Calculated properties

## Sn2IF3 (Cmcm)
r2SCAN+rVV10 results
volume: 22.0 Å³ per atom
measured: volume = 22.97 Å³/atom (diffraction)

## orthorhombic Au3Ga (Cmcm)
DFT (r2SCAN) results
volume: 17.7 Å³ per atom

## rhombohedral Lu3ScO6 (R3)
DFT (r2SCAN) results
volume: 13.1 Å³ per atom

## trigonal ZnHf(BO3)2 (P-31c)
DFT-PBE results
volume: 10.2 Å³ per atom

## cubic Cs2CrI6 (Fm-3m)
DFT-PBE results
volume: 44.3 Å³ per atom

## monoclinic CsTlY2Te4 (P2/m)
r2SCAN+rVV10 results
volume: 37.1 Å³ per atom

## W4Si8N16Se3 (Pc)
r2SCAN+rVV10 results
volume: 13.7 Å³ per atom

## orthorhombic GdPtBe (Pnma)
DFT (r2SCAN) results
volume: 17.8 Å³ per atom